Formula & Space group & System & Theory & Result & expt. \\
\hline
2H-CuInO2 & P63/mmc & -3.6% biaxial strain in the (0001) plane & LDA & volume 12.6 Å³ per atom & unstrained CuInO2 (R-3m): volume = 13.60 Å³/atom (diffraction) \\
SbVS4 & P-6m2, no. 187 & - & PBE+D3(BJ) & density of states within about 0.2 eV of the Fermi level 0.530 states/eV per atom; spin polarisation near the Fermi level -29.04 %; largest spin moment on one atom 0.784 μB & - \\
CaHfAu10 & P6/mmm & - & PBEsol & volume 19.5 Å³ per atom & - \\
ordered Sb2Se1.5Te1.5 & Pmn2_1, no. 31 & (010)-plane biaxial strain: -1% & PBE+D3(BJ) & longest distance from Sb to its first shell of neighbours 3.585 Å; strain normal to the (010) plane 1.038 % & - \\